compound	symmetry	case	theory	remark	result	lab value
As₂Si₂TaV	P4mm	under biaxial strain of +2.4% in the (110) plane	PBEsol+DMFT	-	max. long-lived d moment (PM state) 0.113 Bohr magnetons; max. d-shell μ_inst 1.820 Bohr magnetons; quasiparticle mass enhancement 1.121	-
C7H6Cl4N2O2	Cc	at 8 GPa	DFT (LDA)	-	mean atomic volume 9.6 Å^3/atom	C7H6Cl4N2O2 (Cc) at ambient pressure: volume 13.28 Å³/atom (295 K, diffraction)
Ni5Ag2Sb	I4/mmm	-	hybrid DFT (HSE06)	-	mean atomic volume 13.2 Å^3/atom	-
Ir2Rh4Al3Sn3	Pmmm	-	hybrid DFT (HSE06)	-	N(E) within ~0.4 eV of E_F 0.260 states/eV per atom	-
BiSb₃SeTe₅	-	two-dimensional crystal	DFT (r2SCAN)	-	a 4.282 angstrom; b-axis lattice constant 7.424 angstrom; average distance from each atom to its closest neighbor 2.936 angstrom; thickness between the outermost atoms 7.529 angstrom; smallest first-neighbour distance of tellurium 2.930 angstrom; maximum first-shell bond length around tellurium 3.358 angstrom	-
ordered Mo₀.₅W₀.₅Ir₃Ge₄	R3	at 16 gigapascals	DFT (r2SCAN)	-	N(E) within ~0.4 eV of E_F 0.479 states/eV per atom	-
Bi₂Ru	C2/m	-	DFT (PBEsol)	-	mean atomic volume 24.7 Å^3/atom	-
CsK₂MnSe₄	I4̄2m	-	DFT (r2SCAN)	-	mean atomic volume 36.9 Å^3/atom	-
Ag₆CaGe₂	P4/mmm	under biaxial strain of -2% in the (001) plane	DFT (r2SCAN)	doubtful	total energy per atom referenced to zero strain 4.213 meV atom⁻¹	-
AgBa₄CuSi₆	Fmm2	-	SevenNet-0 (machine-learned potential)	-	formation energy from the elements -0.47 eV atom⁻¹	-
Al₆CuIr₂Ni	Amm2	at 10 gigapascals	DFT (r2SCAN)	-	N(E) within ~0.2 eV of E_F 0.302 states/eV per atom	-
CaIr₃RhSr	R3̄m	-	BLYP	-	N(E) within ~0.4 eV of E_F 1.008 states/eV per atom	-
PtSnTe₄	C2/m	-	hybrid DFT (HSE06)	-	N(E) within ~0.2 eV of E_F 0.083 states/eV per atom	-
CoCuNi₂Sn₄	P3̄m1	-	v2-sregTM	-	theoretical VBM–CBM gap 0.00 eV	-
Br₆I₃KRb₂	C2/m	-	hybrid DFT (HSE06)	-	mass density 3.766 g/cm3; average distance from each atom to its closest neighbor 2.944 angstrom; a 17.77 angstrom; b-axis lattice constant 6.539 angstrom; lattice parameter c 8.545 angstrom; angle between the a and c axes of the conventional cell 108.1 degrees	-
Co₇Ga	I4/mmm	-	DFT (PBEsol)	-	formation energy from the elements -0.04 eV atom⁻¹	-
Co₂MnNi₂Pt₅	P2/m	-	optB86b-vdW	-	N(E) within ~0.2 eV of E_F 1.076 states/eV per atom; spin polarization near the Fermi level -39.12 %; largest atomic spin magnetic moment 3.439 Bohr magnetons	-
SrPtGa2Sn	I4mm	at 10 GPa	AM05	-	theoretical VBM–CBM gap 0.00 eV	-
GaO₄Ta	Pnc2	-	hybrid DFT (HSE06)	-	E − E(P2/c ordering) 26.92 meV atom⁻¹	-
Be2Zn3S3Te2	R3m	-	DFT (PBEsol)	-	average electron effective mass 0.20 mₑ	-
CdGeO₃	R3̄c	keeping the ZnGeO₃ lattice	hybrid DFT (HSE06)	-	theoretical lowest direct bandgap 3.868 eV	-
C-type Lu₂O₇Si₂	-	-	TM	-	average electron effective mass 0.47 mₑ	-
C₄MoTa₃	R3̄m	-	DFT (r2SCAN)	-	mean atomic volume 10.9 Å^3/atom	-
B3 OZn	-	[110]–[001] shear strain: +2.25%	HSE06+BSE	-	optical transition energy (median) 7.817 eV	-